crystal  space group  case  functional  remark  result  expt.
mercury(II) metavanadate (HgV2O6)  No. 38  -  DFT (r2SCAN)  -  theoretical smallest direct gap 1.577 eV  -
Bi2GeO5  No. 36  +1.5% equibiaxial strain in (001)  DFT (LDA)  -  theoretical smallest direct gap 2.473 eV  Bi2GeO5 (orthorhombic, Cmc21): optical gap = 3.35 eV (powder, nanostructure, from absorption edge near 370 nm, nanosheet microflowers, UV-vis diffuse reflectance)
8H-SiC  P63mc  -  DD-PBE0  -  theoretical smallest direct gap 3.833 eV  SiC (3C, F-43m): smallest direct gap = 5.8 eV (X5v-X1c critical point transition, assigned with band calculation, reflectivity)
yttrium scandate (YScO3)  No. 62  +1.5% uniaxial strain parallel to [100]  DD-PBE0  -  theoretical smallest direct gap 6.557 eV; median energy of the optical transitions 10.52 eV  -
ZnBiAlSeTe3  P1  -  hybrid DFT (HSE06)  -  theoretical smallest direct gap 1.453 eV  -
HfSe2  R-3m  -  HSE06+D3(BJ)  -  theoretical smallest direct gap 2.194 eV  HfSe2 (1T, P-3m1): smallest direct gap = 2.02 eV (reflectivity)
SrGeF  No. 166  -  hybrid DFT (HSE06)  -  theoretical smallest direct gap 1.111 eV; shear modulus (Hill average) 37.56 GPa; Young's modulus (Hill average) 92.78 GPa; Poisson's ratio (Hill average) 0.235; longitudinal speed of sound in a polycrystal 4.795 km/s; transverse speed of sound in a polycrystal 2.822 km/s  -
platinum pernitride (PtN2)  No. 205  -1.6% equibiaxial strain in (001)  hybrid DFT (HSE06)  -  theoretical smallest direct gap 3.014 eV; energy relative to the unstrained cell 14.37 meV/atom; mean in-plane stress, positive in tension -16.39 GPa  -
LaLiCdAs2  No. 156  +0.75% equibiaxial strain in (0001)  mTASK  -  theoretical smallest direct gap 1.900 eV  -
Ca3SnF2  No. 63  at a pressure of 1 GPa  GW (G0W0 from PBEsol)  -  theoretical smallest direct gap 1.685 eV; median energy of the optical transitions 3.129 eV  -
Na2SrBe2F8  R-3m  -  hybrid DFT (HSE06)  -  theoretical smallest direct gap 9.354 eV  -
SiGe3  No. 156  +3% equibiaxial strain in (0001)  DFT (r2SCAN)  doubtful: the gap is so narrow that the bands may be crossed or inverted  theoretical smallest direct gap 0.074 eV  -
Ca2CdAsBi  No. 36  -  hybrid DFT (HSE06)  -  theoretical smallest direct gap 0.842 eV  -
Al2GeTe  I-42d  at 4 GPa  evGW0@PBEsol  -  theoretical smallest direct gap 1.477 eV  -
SnGeSi4N8  Pm  +1% uniaxial strain along [100], other dimensions held  GFN1-xTB (tight binding)  -  theoretical smallest direct gap 1.885 eV  -
SrZrSe3  Pnma  -0.5% uniaxial strain along [001]  DFT-PBEsol  -  theoretical smallest direct gap 0.233 eV  -